According to PBE, NiPd (No. 227) (remark: doubtful: it includes the strain energy of another functional's geometry) has an energy relative to the ordered R-3m structure of 6.985 meV atom⁻¹.
According to PBEsol, In8P3NAs4 (No. 160) (remark: doubtful) has a GH of 28.36 GPa, an E_VRH of 74.11 GPa, an elastic constant C11 of 108.1 GPa, an elastic constant C12 of 44.01 GPa, an elastic constant C13 of 37.98 GPa and an elastic constant C33 of 118.3 GPa.
At the GFN1-xTB (tight binding) level, 4H-Ge (+1.5% biaxial strain in the (10-10) plane) shows an atomic volume of 24.8 Å3/atom. In the lab, unstrained Ge (Fd-3m) shows a volume of 22.64 Å³/atom (298 K, diffraction).
According to PET-MAD-S 1.6 (machine-learned potential), AlInAsSb (No. 156) (on the lattice of InAlPSb) has an elastic constant C44 of 20.29 GPa, a ν_VRH of 0.327, a longitudinal wave velocity of the polycrystalline aggregate of 4.429 km/s, an aggregate shear-wave velocity VS of 2.247 km/s and a θD^el of 248.5 K.
According to PBE, HgLi2GeO4 (No. 20) (remark: doubtful) has a direction-averaged hole mass mh (harmonic mean) of 2.039 mₑ.
According to PBE, zinc-blende GaP (F-43m) has a density of 4.008 g/cc, an average nearest-neighbour interatomic distance of 2.384 Å, a lattice parameter a of 5.506 Å and an average distance from the P site to its 4 nearest neighbors of 2.384 Å. In the lab, GaP (F-43m) shows a density of 4130 kg/m³ (cubic -43m) and a = 5.45 Å (300 K).
According to HSE06, AlB7N8 (No. 42) (at 2 GPa) has a calculated direct gap Eg,dir of 4.991 eV.
According to PBEsol, HfSiO4 (No. 20) (on the lattice of GeSiO4) has a direction-averaged hole mass mh (harmonic mean) of 2.916 mₑ.
According to revPBE, Sn4CdMgO6 (No. 156) has an E_form of -1.07 eV atom⁻¹.
According to CHGNet 0.3.0+D3(BJ) (machine-learned potential), HfGeTi2O8 (No. 3) (-1.2% biaxial strain in the (001) plane) has an E_strain of 2.864 meV atom⁻¹ and an average in-plane stress (σxx + σyy)/2 (tensile > 0) of -3.009 GPa.
At the GFN1-xTB (tight binding) level, zinc-blende SiGe shows an atomic volume of 23.1 Å3/atom.
At the PET-MAD-S 1.6 (machine-learned potential) level, TaCu3As2I2 (No. 35) (at 1.5 GPa) shows an atomic volume of 24.2 Å3/atom.
At the PBEsol level, InAgTe2 (No. 115) (remark: without LO-TO splitting) shows a top zone-centre optical mode of 176 1/cm. In experiments on InAgTe2 (I-42d), the highest zone-centre phonon is 168 cm⁻¹ (far-infrared reflectivity).
At the PBE level, GeSiN2O (No. 9) (+0.5% biaxial strain in the (100) plane) shows an average electron effective mass of 0.42 mₑ.
At the PBEsol level, In3Ge (No. 225) shows a density of 7.272 g/cc, an average nearest-neighbour interatomic distance of 3.139 Å, a lattice parameter a of 7.249 Å and an average distance from the Ge site to its 8 nearest neighbors of 3.139 Å.
According to PBE, NiPt3Fe2 (No. 10) has an atomic volume of 13.8 Å3/atom.
At the PBE level, ZrHfSr2O6 (No. 127) (+2.4% biaxial strain in the (001) plane) shows a strain along the (001) plane normal of -1.137 %.
At the r2SCAN level, ZrSnSr2O6 (No. 87) (remark: doubtful: it includes the strain energy of another functional's geometry) shows an E_form of -3.09 eV atom⁻¹.
According to r2SCAN, PbSn4Te5 (I4/mmm) (+2% biaxial strain in the (100) plane) has a length of lattice vector c of 32.66 Å, a density of 6.482 g/cc, an average nearest-neighbour interatomic distance of 3.214 Å, a minimum first-shell coordination distance d_min of Te of 3.208 Å, a d_max from Te to its first coordination shell of 3.327 Å and a strain along the (100) plane normal of -1.206 %.
At the r2SCAN level, a two-dimensional crystal of HfSeTe (+3% biaxial strain in its plane) (remark: doubtful) shows an electron affinity of 4.62 eV.
According to PBE+D3(BJ), AlCl3 (C2/m) (+1.2% biaxial strain in the (001) plane) has a minimum optical phonon frequency ω_min at the Γ point (imaginary modes negative) of 110.3 1/cm, a mean high-frequency relative permittivity of 3.065 and a n_avg (long-wavelength limit, mean over directions) of 1.751. In the lab, unstrained AlCl3 (C2/m) shows a refractive index of 1.56 (at 589 nm).
According to PBE+U, RhMnCu3O5 (No. 10) has an E_form of -1.10 eV atom⁻¹.
According to LDA, CuHFCl (No. 160) (-1% biaxial strain in the (0001) plane) has an average electron effective mass of 0.35 mₑ.
At the PBEsol level, Al3YO6 (No. 12) shows an average electron effective mass of 0.38 mₑ.
According to r2SCAN, TiSiC2 (No. 156) (+3% uniaxial strain along [1-100]) has an average strain perpendicular to the loading direction of -0.654 %.
At the r2SCAN level, Ta6CN2 (No. 163) shows a density of 15.43 g/cc, an average nearest-neighbour interatomic distance of 2.164 Å, a lattice parameter a of 5.329 Å and a length of lattice vector c of 9.853 Å.
At the PBE level, NbFeTe4 (No. 10) shows a net magnetization of 0.12 μB/atom.
According to LDA, orthorhombic SiSe2 (Ibam) (-1.5% biaxial strain in the (100) plane) (remark: doubtful: it relaxed to a cell whose proportions differ from the given one's by over 8%) has a minimum optical phonon frequency ω_min at the Γ point (imaginary modes negative) of 61.43 1/cm.
At the PBE level, a two-dimensional crystal of Bi2Se2Te (remark: without LO-TO splitting) shows a top zone-centre optical mode of 165 1/cm.
According to SevenNet-l3i5 (machine-learned potential), AsAlN2 (P3m1) (remark: doubtful: it relaxed to a cell whose proportions differ from the given one's by over 8%; without LO-TO splitting) has a top zone-centre optical mode of 767 1/cm.
At the r2SCAN level, Re2RbO6 (No. 227) shows a density of states within about 0.4 eV of the Fermi energy of 0.324 states/eV per atom, a spin polarization around the Fermi energy of 57.33 % and a maximum site-projected spin moment of 1.189 μ_B.
At the LDA level, Ga2InSb3 (No. 186) shows a minimum optical phonon frequency ω_min at the Γ point (imaginary modes negative) of 24.31 1/cm.